DFT results

At the r2SCAN+rVV10 level, the cesium rhodium oxide Cs2RhO3 (Immm) shows a theoretical electronic band gap of 0.00 eV.
At the GW (G0W0@r2SCAN) level, the titanium tin fluoride TiSnF8 (P4/mmm) (start: r²SCAN) shows a theoretical electronic band gap of 6.78 eV.
According to hybrid DFT (HSE06), the magnesium aluminum sulfide MgAl2S4 (Imma) has a theoretical electronic band gap of 2.56 eV. In experiments on MgAl2S4 (Pnma), the optical gap is 4.33 eV (at 13 K, by optical absorption, on a single crystal).
According to DFT-PBE, C15 Rh2Ca has a theoretical electronic band gap of 0.00 eV. Measurements on it find a band gap of 0 eV (a metal, no gap).
According to DFT (r2SCAN), Mg2Li5B3N6 (P3m1) has a theoretical electronic band gap of 2.73 eV.
According to r2SCAN0, K2LiAlF6 (P63mc) has a theoretical electronic band gap of 11.63 eV.
At the r2SCAN+rVV10 level, Hg6B8O15 (P2/c) shows a theoretical electronic band gap of 2.60 eV.
At the r2SCAN+U level, FeRhO3 (R3c) shows a theoretical electronic band gap of 1.56 eV.